Calculated properties

[LDA] ordered AlP₀.₅As₀.₅ [R3m, No. 160], (112̄0) surface plane, slab thickness = 5.9 Å: E_vac − E_VBM = 5.4 eV
[PBE+D3(BJ)] 1T-SnSSe, two-dimensional (2D) nanosheet, 1-layer (remark: doubtful): E_vac − E_VBM = 6.3 eV
[MS2] Sn₃GeSSe₇ [Pm, No. 6], two-dimensional (2D) nanosheet, 2-layer slab (remark: doubtful): E_vac − E_VBM = 6.1 eV
[PBEsol] BeZn2S3 [P3m1], (11-20) surface, 5.5 Å film: E_vac − E_VBM = 6.2 eV
[WC] zincblende tin carbide, (110) surface plane, H-passivated thin film, t = 9.0 Å: E_vac − E_VBM = 4.5 eV
[optB88-vdW] HfZr₂TiSe₈ [P2/m, No. 10], two-dimensional (2D) nanosheet, 1-layer: E_vac − E_VBM = 5.7 eV
[PBEsol] β-InGaO₃, (100) surface plane, slab thickness = 19.0 Å: E_vac − E_VBM = 6.7 eV
[rev-vdW-DF2] germanane (germanium monohydride) [P3̄m1, No. 164], two-dimensional (2D) nanosheet, 1-layer: E_vac − E_VBM = 5.1 eV
[LDA] ordered GaSe₀.₇₅S₀.₂₅ [Cm, No. 8], two-dimensional (2D) nanosheet, 2-layer slab (remark: doubtful): E_vac − E_VBM = 5.5 eV
[SCAN] ScInN2 [P4/mmm], (110) surface, 9.1 Å film: E_vac − E_VBM = 3.9 eV
[PBE+D3(BJ)] GaAl2PAs2 [Imm2], (010) surface, 6.0 Å film: E_vac − E_VBM = 5.3 eV
[LDA] α-PbO [P4/nmm], sheet, 3 layers: E_vac − E_VBM = 4.5 eV
[HSE06@PBE] ordered Ge₀.₅Si₀.₅O₂ [P4̄2₁m, No. 113], (100) surface plane, slab thickness = 8.6 Å: E_vac − E_VBM = 9.9 eV
[HSE06@PBE] ZrSn₂S₆ [C2/m, No. 12], two-dimensional (2D) nanosheet, 2-layer slab: E_vac − E_VBM = 7.2 eV
[LDA] zinc telluride, (110) surface plane, slab thickness = 8.7 Å: E_vac − E_VBM = 5.4 eV [experimental value: ionisation energy 5.76 eV ((110) face)]
[PBE+D3(BJ)] hexagonal diamond tin, (101̄1) surface plane, H-passivated thin film, t = 8.8 Å: E_vac − E_VBM = 4.7 eV
[PBE+D3] CdHgSeTe [R3m], (11-20) surface, 4.5 Å film: E_vac − E_VBM = 5.2 eV
[PBE] lanthanum silver oxysulfide [P4/nmm, No. 129], (100) surface plane, slab thickness = 8.1 Å: E_vac − E_VBM = 4.0 eV
[PBE] GaAlNAs [R3m, No. 160], (112̄0) surface plane, slab thickness = 5.3 Å: E_vac − E_VBM = 4.8 eV
[PBE] Ga₂Al₂PN₃ [Fmm2, No. 42], (110) surface plane, slab thickness = 9.5 Å: E_vac − E_VBM = 4.5 eV
[HSEsol] ordered AlP₀.₈As₀.₂ [R3m, No. 160], (112̄0) surface plane, slab thickness = 7.9 Å: E_vac − E_VBM = 6.2 eV
[HSE06] ordered In₀.₈Al₀.₂As [Cm, No. 8], (010) surface plane, slab thickness = 6.5 Å: E_vac − E_VBM = 5.4 eV
[r2SCAN+rVV10] gallium nitride, (101̄0) surface plane, slab thickness = 11.2 Å: E_vac − E_VBM = 5.9 eV [experimental value: GaN (P63mc): ionisation energy 7.5 eV (p-type; sum of electron affinity and band gap)]
[HSE06@PBE] Ga2O3, (100) film, about 12 Å thick: E_vac − E_VBM = 8.3 eV
[PBEsol] tetragonal yttrium oxyfluoride, (100) surface plane, slab thickness = 5.7 Å: E_vac − E_VBM = 4.7 eV
[PBE] beta-TaNO [P2₁/c, No. 14], (010) surface plane, slab thickness = 10.1 Å: E_vac − E_VBM = 3.3 eV
[r2SCAN] Zn3SSe2 [Cmc21], (100) surface, 11.7 Å film: E_vac − E_VBM = 6.2 eV
[r2SCAN] Nb2AsP [Imm2], (010) surface, 3.4 Å film: E_vac − E_VBM = 5.0 eV
[PBEsol] InGaPSb [R3m, No. 160], (112̄0) surface plane, slab thickness = 6.4 Å: E_vac − E_VBM = 4.8 eV
[LDA] Ge₅Si [I4̄m2, No. 119], (100) surface plane, H-passivated thin film, t = 4.0 Å: E_vac − E_VBM = 5.0 eV
[SCAN] CuPt-ordered GaP₀.₅As₀.₅, (112̄0) surface plane, slab thickness = 7.8 Å: E_vac − E_VBM = 5.4 eV
[PBE] HfSn₂S₆ [C2/m, No. 12], two-dimensional (2D) nanosheet, 2-layer slab: E_vac − E_VBM = 6.8 eV